According to r²SCAN, zinc-blende CdS has a cell volume per atom of 25 Å³/atom. Experimentally, it has a volume of 24.81 Å³/atom (diffraction).

According to HSE, Pd5Sn7 (I4mm) (-3% uniaxial strain along [100]) has a cell volume per atom of 21 Å³/atom.

At the r²SCAN level, LiLu$_2$NbO$_6$ (lithium lutetium niobium oxide) (#146) shows a cell volume per atom of 13 Å³/atom.

At the r2SCAN+SOC level, Zr$_2$GaN (zirconium gallium nitride) (#8) shows a cell volume per atom of 16 Å³/atom.

According to HSEsol+SOC, chalcopyrite ZnGeP$_2$ (#122) (biaxial ε$_∥$ = -0.5%, (110) plane) has a cell volume per atom of 19 Å³/atom. Experimentally, unstrained ZnGeP2 (I-42d) has a volume of 20.05 Å³/atom (diffraction).

According to mBEEF, GaCdAsSe (#160) has a cell volume per atom of 26 Å³/atom.

At the PBEsol+D3(BJ) level, S (#136) (remark: doubtful: it relaxed to a cell whose proportions differ from the given one's by over 8%) shows a cell volume per atom of 19 Å³/atom. In the lab, S (Fddd) shows a volume of 25.76 Å³/atom (298 K, diffraction).

At the r²SCAN level, Ga$_5$Sb$_3$Se$_3$ (#25) shows a cell volume per atom of 28 Å³/atom.

At the DFT-LDA level, Zr$_2$S$_2$SeTe (#156) shows a cell volume per atom of 23 Å³/atom.

According to HSE, Ta$_3$Sn intermetallic (#223) (biaxial ε$_∥$ = -3.6%, (001) plane) has a cell volume per atom of 18 Å³/atom. Experiment gives unstrained Ta3Sn (Pm-3n) a volume of 18.36 Å³/atom (diffraction).

At the HISS level, MgScSn$_2$ intermetallic (#123) shows a cell volume per atom of 23 Å³/atom.

According to HSE, Cd$_3$Mg$_3$Se$_2$Te$_4$ (#156) has a cell volume per atom of 32 Å³/atom.

At the r²SCAN level, Cd$_3$BeS$_2$Se$_2$ (#160) (biaxial ε$_∥$ = -0.5%, (10$\bar{1}$0) plane) shows a cell volume per atom of 24 Å³/atom.

According to r²SCAN, chalcopyrite InCuSe$_2$ (#122) (biaxial ε$_∥$ = +2.4%, (110) plane) has a cell volume per atom of 25 Å³/atom. In experiments on unstrained InCuSe2 (I-42d), the volume is 24.30 Å³/atom (293 K, diffraction).

According to PET-MAD-S 1.6+D3(BJ) (machine-learned potential), Ba$_2$SrV$_2$O$_8$ (barium strontium vanadium oxide) (#166) has a cell volume per atom of 15 Å³/atom.

According to SevenNet-0 (machine-learned potential), YSeF (P63mc) has a cell volume per atom of 22 Å³/atom. Experimentally, YSeF (Pnma) has a volume of 21.28 Å³/atom (diffraction).